Q: What does LDA give for Ti2AlC MAX phase (P6_3/mmc)?
A: The volume per atom is 13 Å³/atom.

Task: estimate the PBEsol+D3(BJ) result for ZB indium phosphide (+0.75% biaxial strain in the (111) plane).
Answer: volume per atom 25 Å³/atom
Experimentally, unstrained InP (F-43m) has a volume of 25.03 Å³/atom (diffraction).

Q: What does PBEsol give for rock-salt titanium nitride (Fm-3m)?
A: The volume per atom is 9 Å³/atom.
In the lab, it shows a volume of 9.49 Å³/atom (diffraction).

Task: estimate the LDA result for HfTiN2 (P4/mmm).
Answer: volume per atom 10 Å³/atom